Simulation summary

According to PET-OMAD-S (machine-learned potential), In3As2Sb in P31m has a volume of 30 Å³/atom.

According to DFT (r2SCAN), Al3 S2 in R-3m has a volume of 17 Å³/atom.

At the rVV10 level, ordered VPtS₃Te₀.₅Se₀.₅ in P1 (without spin polarization) shows a volume of 20 Å³/atom.

At the DFT (PBEsol) level, Ge2 Pb2 Ti1 V3 in P3m1 shows a volume of 18 Å³/atom.

At the DFT (r2SCAN) level, Cl2 Hg7 O3 in Pbcm (-1% (001) biaxial strain) shows a volume of 23 Å³/atom. As measured, unstrained Cl2 Hg7 O3 (Pbcm) has a volume of 22.09 Å³/atom (diffraction).

According to r2SCAN+rVV10+SOC, OsO2F4 in P61 has a volume of 13 Å³/atom.

At the hybrid DFT (HSE06) level, MgGeO₃ (magnesium metagermanate) in R3 shows a volume of 9 Å³/atom. When MgGeO3 (C2/c) is measured, the volume is 10.88 Å³/atom (293 K, diffraction).

At the DFT (r2SCAN) level, Al1 Ni4 Ru3 in Pmmm (-0.75% (001) biaxial strain) shows a volume of 12 Å³/atom.

At the DFT (r2SCAN) level, NiPd5Si3 in I-4m2 (-0.5% uniaxial strain along [100]) shows a volume of 15 Å³/atom.

According to PET-OMat-S (machine-learned potential), Ag2 Ir1 Mo2 Pt3 in Pmm2 has a volume of 16 Å³/atom.

At the DFT (r2SCAN) level, F6 Mg1 V1 in Cm shows a volume of 13 Å³/atom.

At the r2SCAN+rVV10 level, CoCuAl4O8 in F-43m shows a volume of 9 Å³/atom.